elpasolite Cl6Cs2LiLu
functional: DD-r2SCANH
computed E_gap: 8.5 eV

Al6As5N [P31m]
functional: TASK
computed E_gap: 2.1 eV

Mg2NiZn [Fm-3m]
functional: LDA (VWN)
computed E_gap: 0.0 eV

AsOYZn [P4/nmm], in the YZnPO lattice
functional: AM05
computed E_gap: 1.2 eV
experimental value: unstrained AsOYZn (P4/nmm): band gap = 1.9 eV (optical)

beta-HNSr
functional: GW (G0W0@PBE)
computed E_gap: 3.2 eV

KLi2NaS2 [P4mm]
functional: DD-r2SCANH
computed E_gap: 4.8 eV

CsI4Li2Rb [Imm2], +2% equibiaxial strain in (100)
functional: HSE06 hybrid DFT
computed E_gap: 4.6 eV

As2NbSi2Ti [P4mm]
functional: DFT-LDA
computed E_gap: 0.0 eV

gallium(II) sulfide [P63/mmc], NiAs-type input structure
functional: rev-vdW-DF2
computed E_gap: 0.0 eV
experimental value: GaS (β): band gap = 2.5 eV (indirect)

Co2YZn [R3m]
functional: optB86b-vdW
computed E_gap: 0.0 eV

CdMgO6Sn2 [R3]
functional: HSE06 hybrid DFT
computed E_gap: 3.2 eV

O6PbRaS [P312]
functional: HSE06 hybrid DFT
computed E_gap: 3.0 eV